Simulation summary

[LAK] VN (vanadium nitride) in Fm-3m, pressurized to 9 GPa: volume = 8.7 Å³/atom [measured: VN (Fm-3m) at ambient pressure: volume 8.82 Å³/atom (293 K, diffraction)]
[PBE+U] elpasolite Cs2KCrF6: volume = 19.3 Å³/atom [measured: volume 18.25 Å³/atom (diffraction)]
[DFT (PBEsol)] Tl-Bi compound TlBi in P4/mmm: volume = 29.8 Å³/atom
[CHGNet 0.3.0 (machine-learned potential)] CsCl-type RuSi: volume = 12.7 Å³/atom
[DFT (PBEsol)] Al-Cu compound AlCu in R-3m: volume = 13.3 Å³/atom [measured: AlCu (C2/m): volume 14.03 Å³/atom (diffraction)]
[DFT (PBEsol)] W2CTa in R-3m: volume = 13.9 Å³/atom
[DFT (PBE)] GaAlN2 (gallium aluminum nitride) in Cm, +1.2% (001) biaxial strain: volume = 11.4 Å³/atom
[r2SCAN meta-GGA] Ag2YInSe4 (silver yttrium indium selenide) in I-4: volume = 29.2 Å³/atom